Computed values

Experiment gives GaNi2Sc (Fm-3m) a volume of 13.67 Å³/atom (diffraction). Calculations on Heusler GaNi2Sc with PET-OMAD-S (machine-learned potential) yield a volume of 13 Å³/atom. Calculations on AlCuPt (P3m1) with r²SCAN yield a volume of 14 Å³/atom.